Simulation summary

We ran r2SCAN on Be3 Ru1 in Pmmn, no. 59 and found that its volume is 9 Å³/atom.
We ran r²SCAN+rVV10 on N2 S3 Y4 in P3̄m1, no. 164 and found that its volume is 20 Å³/atom.
When Ru1 S1 Se1 in P2₁3, no. 198 is calculated with r2SCAN, the volume is 16 Å³/atom.
When Ag1 Sr2 Zn3 in Imm2, no. 44 is calculated with r2SCAN, the volume is 26 Å³/atom.
We ran r2SCAN on Cd1 Lu1 Pd1 in P6̄2m, no. 189 and found that its volume is 21 Å³/atom.
When PbBrCl in P4/nmm is calculated with r²SCAN+rVV10, the volume is 27 Å³/atom.
When H3 In1 Rb1 in Pm3̄m, no. 221 is calculated with PBEsol, the volume is 15 Å³/atom.
When Be1 Os1 Th1 in Imma, no. 74 is calculated with r²SCAN+rVV10, the volume is 17 Å³/atom.
When C1 Hf1 Nb1 S2 in P3m1, no. 156 is calculated with optB86b-vdW, the volume is 17 Å³/atom.
We ran r²SCAN+rVV10 on cubic elpasolite Cs₂KYF₆ and found that its volume is 20 Å³/atom. Measurements on it find a volume of 21.06 Å³/atom (diffraction).
We ran optB86b-vdW on Al1 Bi2 In1 Se6 in Pm, no. 6 and found that its volume is 26 Å³/atom.
We ran r2SCAN on Er3 Tl1 in Pm3̄m, no. 221 and found that its volume is 27 Å³/atom.
When Br2 Cs3 I4 La1 in P4₂/m, no. 84 is calculated with r²SCAN+rVV10, the volume is 46 Å³/atom.
We ran r2SCAN on AgAu3O6 in P1 and found that its volume is 13 Å³/atom.
When cubic barium plumbate is calculated with r2SCAN, the volume is 16 Å³/atom. In the lab, BaPbO3 (C2/m) shows a volume of 15.47 Å³/atom (diffraction).
When Br1 Cl2 In1 Rb2 in P4/nmm, no. 129 is calculated with optB86b-vdW, the volume is 35 Å³/atom.